First-principles data

Compound	Space group	Case	Theory	Calculated band gap [eV]	measured
BaNi3Cu2	P6/mmm	-	HSE12s	0.0	-
CdLi₂Se₄Si	I4̄, No. 82	-0.8% uniaxial strain along [100]	HSE06 hybrid DFT	3.4	-
In₂O (indium suboxide)	P6₃mc, No. 186	on the lattice of Sc2O	r2SCAN meta-GGA	0.0	-
Ba₂BiLaO₆	C2/m, No. 12	-	HSE06 hybrid DFT	3.7	optical gap 1.77 eV (monoclinic double perovskite, powder, diffuse reflectance)
MoWGe4	Cmmm	-	PBEsol+DMFT	0.0	-
AgAl₂BrO₃	Cm, No. 8	-	HSE06 hybrid DFT	2.0	-
ordered Mg₀.₈Zn₀.₂O	Immm, No. 71	-	DD-PBE0	6.2	-
Be₂Bi₃SbSi₂	C2, No. 5	-	HSE06 hybrid DFT	0.7	-
C₂GaPZr₄	P6̄m2, No. 187	-	HSE06 hybrid DFT	0.0	-
KPt₂Se₃	R3̄m, No. 166	on the lattice of RbPt2Se3	AK13	1.6	-
Pd₂PtSc₃	P4/mmm, No. 123	-	DFT-LDA	0.0	-
Sr4As	Pm-3m	on the lattice of Ba4As	DFT (PBEsol)	0.0	-
Cu₃RuY₄	P4/mmm, No. 123	-	HSE06 hybrid DFT	0.0	-
Cu₃O₂Tl	P2, No. 3	-	optB88-vdW	0.3	-
AlB₂N₃	P3m1, No. 156	+0.5% uniaxial strain along [11-20]	HSE06 hybrid DFT	4.4	-
BiO₆SbZn₂	R3̄, No. 148	-	r2SCAN+rVV10	2.7	-
CsKNa2Te2	P4mm	-	r2SCAN meta-GGA	2.5	-
Cd₃MgS₂Se₂	R3m, No. 160	-	AM05	0.9	-
NbW₂	Cmmm, No. 65	on the lattice of W2Re	HSE06 hybrid DFT	0.0	-
CoAl (cobalt aluminide)	P2₁3, No. 198	-	HSE06 hybrid DFT	0.5	CoAl (Pm-3m): band gap 0 eV (metallic, no gap)
Pt₂RhSc	P4/mmm, No. 123	-	TM	0.0	-
beta-tin	-	-0.8% biaxial strain in the (100) plane	HSE06 hybrid DFT	0.0	unstrained Sn (I41/amd): band gap 0 eV (a metal, no gap)
Be₂BrCl₅Rb₂	Cm, No. 8	-	r2SCAN meta-GGA	5.7	-
ordered BeS₀.₅Se₀.₅	I4̄2d, No. 122	at 15 GPa	r2SCAN meta-GGA	3.0	-
SrLi2GeS2Se2	C2	+2% biaxial strain in the (001) plane	HSE06 hybrid DFT	2.6	-
ordered Ga₀.₆₂₅In₀.₃₇₅N	P3m1, No. 156	-	HSE06 hybrid DFT	1.4	-
ordered AlSb₀.₅As₀.₅	P4/mmm, No. 123	-	r2SCAN meta-GGA	0.0	-
Ag2InBS4	I-4	+3% biaxial strain in the (001) plane	r2SCAN+D3(BJ)	1.6	-
Ge₂SSe₂Te	Cm, No. 8	on the lattice of Si2STeSe2	DFT-LDA	0.4	-
γ-gallium selenide	-	+1% uniaxial strain along [1-100]	r2SCAN+D3(BJ)	1.4	unstrained GaSe (R3m): band gap 2.0 eV
GeMgTe₂	P6₃mc, No. 186	-	DSH	1.6	-
Ag₂La₃Ni	P4/mmm, No. 123	-	DFT (PBEsol)	0.0	-